1. gamma-copper(I) bromide: r²SCAN lattice constant a 5.651 Å; vs lab value: a = 5.69 Å (zinc blende, 300 K, X-ray diffraction)
2. LiN3 (C2/m): optB88-vdW lattice constant a 5.542 Å, lattice constant b 3.286 Å, lattice constant c 4.878 Å, cell angle β 105.08 degrees; vs lab value: a = 5.627, b = 3.319, c = 4.979 Å (on the paper's own axes)